First-principles data

HSE06 gives InGaBAlP₄ (Pm) an enthalpy of mixing ΔH_mix from the Pm end members InGa₂AlP₄ and InB₂AlP₄ of 20.09 meV per atom. OFR2 predicts that W2Ti3C5 (P-6m2) has a magnetization M of 0.07 μ_B/atom. r2SCAN gives Sc2InN3 (I4/mmm) (at 5 GPa) (remark: without LO-TO splitting) a highest optical phonon frequency at Γ of 603 cm⁻¹. PBEsol predicts that gallium(III) arsenate (Cmmm) (cell parameters taken from AlAsO₄) has a static relative permittivity of 13.5. DSH gives LiAgPb₂I₆ (R3) (under an applied pressure of 2 GPa) a calculated electronic band gap of 3.49 eV. PBEsol predicts that Ti3Cu4 (I4/mmm) (+0.5% uniaxial strain along [001]) has a cell volume per atom of 13.5 Å³/atom. Experiment gives unstrained Ti3Cu4 (I4/mmm) a volume of 13.86 Å³/atom (diffraction). WC predicts that Mn₂Ge (P6₃/mmc) (biaxially strained by -1% in the (0001) plane) has a mean density of states in a window of roughly ±0.2 eV centred on E_F of 0.964 states/eV per atom, a spin polarisation near the Fermi level of -28.31 % and a largest atomic spin magnetic moment of 2.544 μ_B. PBEsol predicts that CuGe₂Sb₃ (Imm2) has a mean density of states in a window of roughly ±0.2 eV centred on E_F of 0.165 states/eV per atom, a polycrystalline shear modulus in the Voigt-Reuss-Hill approximation of 24.88 GPa, a VRH-averaged elastic modulus E of 65.12 GPa, a VRH Poisson's ratio of 0.309, a speed of sound (longitudinal, polycrystalline) of 3.936 km/s and a shear sound speed (polycrystalline) of 2.071 km/s. SevenNet-0+D3(BJ) (machine-learned potential) predicts that RbNaCdTe2 (I-4m2) has a ΔE_f of -0.80 eV atom⁻¹. HSE06 predicts that ScTi (P-3m1) (2/2 SL) (remark: doubtful) has a magnetization M of 0.34 μ_B/atom. PBEsol predicts that Rb2BeO2 (I4/mmm) has a stiffness matrix element C13 of 21.55 GPa, a stiffness matrix element C33 of 72.16 GPa, a stiffness matrix element C44 of 5.22 GPa, a VRH Poisson's ratio of 0.344, a speed of sound (longitudinal, polycrystalline) of 3.640 km/s and a shear sound speed (polycrystalline) of 1.777 km/s. r2SCAN+D4 predicts that K2NiF4-type calcium orthosilicate (uniaxial [110] strain of +1.6%) has a static relative permittivity of 15.4. PBEsol predicts that wolframite-type NiMoO4 (P2/c) (-2.4% uniaxial strain along [100]) (remark: not the ground state) has a cell volume per atom of 10.1 Å³/atom. r2SCAN+D3(BJ)-ATM predicts that ordered LiGaS₁.₅Se₀.₅ (C2) has a cell volume per atom of 20.4 Å³/atom. vdW-DF3-opt2 predicts that zirconium dialuminide (P6/mmm) (uniaxial [1-100] strain of -1.5%) (remark: without LO-TO splitting) has a highest optical phonon frequency at Γ of 420 cm⁻¹. HSE06 gives Nb₅Cr (Cmmm) a ΔE_f of 0.23 eV atom⁻¹. r2SCAN+SOC gives Lu2Ti2O7 (C2/m) a cell volume per atom of 14.2 Å³/atom. PBEsol predicts that BaCa2SeO6 (R-3) (-1% biaxial strain in the (0001) plane) has a cell volume per atom of 13.9 Å³/atom. r2SCAN0+SOC predicts that In3Al2Sb2As3 (R3m) (-2% uniaxial strain along [1-100]) has a calculated electronic band gap of 0.84 eV. r2SCAN gives Sc2PbZrO6 (R3) an electron effective mass m* of 1.33 m0. PBEsol gives ordered Rb₀.₅K₁.₅NaAs (P3m1) (-3% [11-20] uniaxial strain, lateral dimensions fixed) (remark: without LO-TO splitting) a highest optical phonon frequency at Γ of 178 cm⁻¹. PBEsol gives YGe₂NbO₈ (I-4m2) a ΔE_f of -2.38 eV atom⁻¹. optB88-vdW gives LuO₂ (C2/m) a cell volume per atom of 12.3 Å³/atom. r2SCAN0 predicts that gallium orthovanadate (Cmcm) has a calculated minimum direct band gap of 5.843 eV.